Mn₃Nb₂Sc (P4/mmm) by MACE-MPA-0 (machine-learned potential) → average volume per atom 15.0 Å3/atom
chalcopyrite AgGaS2 (I-42d) by PBEsol → average volume per atom 21.0 Å3/atom [measured: volume 21.30 Å³/atom (diffraction)]